Calculations on a neutral silicon vacancy defect (site 2 of 2) in ordered Sn$_{1.5}$Ge$_{0.5}$SiN$_4$ (Pm) (periodic cell with 28 atoms) with PBE+D3(BJ) (remark: doubtful: the moment doesn't fit the electron count, so bands are partly filled on this k-mesh) yield a net spin moment of the cell of 2.497 μB and a largest spin moment on one atom of 0.919 μB. Calculations on an ordered Hf$_{0.5}$Zr$_{0.5}$O$_2$(010) slab (P2$_1$/m) (7.2 Å thick film) with HSE06@PBE yield a calculated smallest direct gap of 5.595 eV. Calculations on Hg$_3$Cd$_2$ZnS$_3$Te$_3$ (Cm) with LDA yield a volume of 27.9 Å³/atom. Calculations on an Al$_3$Cu$_2$(0001) slab (P-3m1) (20.0 Å thick film) with EAM (force field) yield a surface energy of 0.99 J/m2. Calculations on NiFeSr$_2$O$_6$ (P4/mmm) with PBE+U (remark: doubtful) yield a density of states within about 0.4 eV of the Fermi level of 0.417 states/eV per atom and a spin polarisation near the Fermi level of 46.41 %. With PBEsol, we obtain for a Ga$_2$ZrSc(110) slab (Pmmm) (4.8 Å thick film) a density of states within about 0.2 eV of the Fermi level of 1.017 states/eV per atom. With PBE, we obtain for a zirconium diphosphide(010) slab (Pnma) (5.3 Å thick film) an ionization energy of 4.19 eV. With SevenNet-l3i5 (machine-learned potential), we obtain for GaIn$_5$PAs$_5$ (Cm) a bulk modulus of 51 GPa. Calculations on neutral antisite silicon on the germanium sublattice in Si$_2$GeN$_4$ (P2$_1$/m) (42-atom supercell, referenced to the pure elements) with PBE+D3(BJ) (remark: doubtful: it includes the strain energy of another functional's geometry) yield a defect formation energy of -2.76 eV. With PBEsol, we obtain for NiVP (F-43m) a calculated band gap of 0.00 eV. Calculations on a (100) surface slab of GaRbF$_4$ (ca. 7 Å thick, in the ordered crystal's own setting, outermost F sites occupied by H) with LDA (remark: doubtful) yield an electron affinity of 1.62 eV. Calculations on the (100) surface of InBi (P4/nmm) (12.4 Å film) with PET-OMAD-S (machine-learned potential) yield a surface energy of 0.43 J/m2. Calculations on ordered Sr$_{1.5}$Ca$_{2.5}$InBi (Fmm2) with PBE yield a volume of 36.9 Å³/atom. Calculations on a neutral sodium vacancy defect in sodium tetraiodoaluminate (Pnma) (24-atom supercell, referenced to the pure elements) with MACE-MPA-0 (machine-learned potential) yield a defect formation energy of 2.72 eV. Calculations on the (111) surface plane of cuprite (copper(I) oxide) (7.3 Å thick film) with HSEsol yield an ionization energy of 5.87 eV. Measurements on it find an ionisation energy of 5.78 eV ((111) face, 90 K, 6 eV laser photoemission). With WC, we obtain for P substituting for O (site 1 of 2) in Rb3NbO8 (I-42m) (1 in 16) a net spin moment of the cell of 1 μB and a largest spin moment on one atom of 0.257 μB. With LDA, we obtain for a neutral I vacancy in a sheet of YCI (24-atom cell, from the pure elements) a defect formation energy of 3.30 eV. With revPBE, we obtain for a neutral copper interstitial defect in ordered Sn$_{0.125}$Si$_{0.875}$ (Cmm2) (periodic cell with 24 atoms) (remark: doubtful) a net spin moment of the cell of 0.000 μB and a largest spin moment on one atom of 0.000 μB. With EAM (force field), we obtain for PbAl (P4/mmm) a volume of 24.6 Å³/atom. With PBEsol, we obtain for wurtzite HgSe (P63mc) a lattice constant a of 4.346 Å, a lattice constant c of 7.105 Å, a density of 7.990 g/cm³, a mean distance to the nearest neighbour of 2.660 Å and a shortest distance between two atoms of 2.660 Å. In the lab, HgSe (sphalerite, F-43m) shows a density of 8.25 g/cm³. Calculations on neutral antisite sulfur on the selenium sublattice (site 1 of 2) in ordered PtS$_{0.5}$SeTe$_{0.5}$ (P3m1) (periodic cell with 24 atoms) with PBE+D3(BJ) yield a density of states within about 0.4 eV of the Fermi level of 0.300 states/eV per atom. Calculations on neutral antisite sulfur on the gallium sublattice (site 8 of 8) in ordered GaSe$_{0.875}$S$_{0.125}$ (P3m1) (48-atom supercell, referenced to the pure elements) with PBE+D3(BJ) yield a defect formation energy of 2.33 eV. With PBEsol, we obtain for an Al$_2$CTe(11-20) slab (R3m) (5.4 Å thick film) (remark: doubtful: the gap is so narrow that the bands may be crossed or inverted) a calculated band gap of 0.13 eV. Calculations on a neutral silicon vacancy defect (next to 2 Ge and 2 Si) in Ge$_2$Si (C2/m) (periodic cell with 36 atoms) with PBE yield a calculated gap between filled and empty levels of 0.000 eV. With LDA, we obtain for CoCdTe$_2$ (R3m) (remark: not the ground state) a net moment of 0.48 μB/atom. With PBE+D3(BJ), we obtain for an ultrathin sheet of ordered Sn$_{0.75}$Ge$_{0.25}$Se$_2$ (P-3m1) (2-layer slab) (remark: doubtful: the gap is so narrow that the bands may be inverted) a hole mass (harmonic mean over directions) of 0.341 m_e. With PBEsol, we obtain for a germanium monotelluride(001) slab (Pnma) (4.3 Å thick film) an ionization energy of 4.63 eV. Calculations on phosphorus incorporated on the sulfur sublattice (site 2 of 5) in ordered Mg$_{0.2}$Cd$_{0.4}$Zn$_{0.4}$S (R3m) (1-in-20 replacement) with PBE (remark: doubtful: the moment doesn't fit the electron count, so bands are partly filled on this k-mesh) yield a net spin moment of the cell of 0.778 μB and a largest spin moment on one atom of 0.248 μB. Calculations on the (11-20) surface of In2AlSb2As (P3m1) (8.9 Å film) with PBEsol yield a mean distance to the nearest neighbour of 2.629 Å, a distance between the film's outermost nuclei of 7.638 Å and a shortest distance between two atoms of 2.426 Å. With PBE, we obtain for MnFeB8 (P2/m) a lattice constant a of 4.559 Å, a lattice constant b of 2.983 Å, a lattice constant c of 5.307 Å, a density of 4.539 g/cm³, a mean distance to the nearest neighbour of 1.768 Å and a β of the conventional cell of 90.07 °. With SevenNet-l3i5 (machine-learned potential), we obtain for TiGeSi2N4O2 (P1) a volume of 13.7 Å³/atom. Calculations on cubic gallium antimonide with PBEsol yield a lattice constant a of 6.114 Å, a density of 5.564 g/cm³, a mean distance to the nearest neighbour of 2.648 Å and a mean distance from Ga to its 4 nearest neighbours of 2.648 Å. Experimentally, GaSb (F-43m) has a = 6.094 Å (300 K) and a density of 5.619 g/cm³ (sphalerite).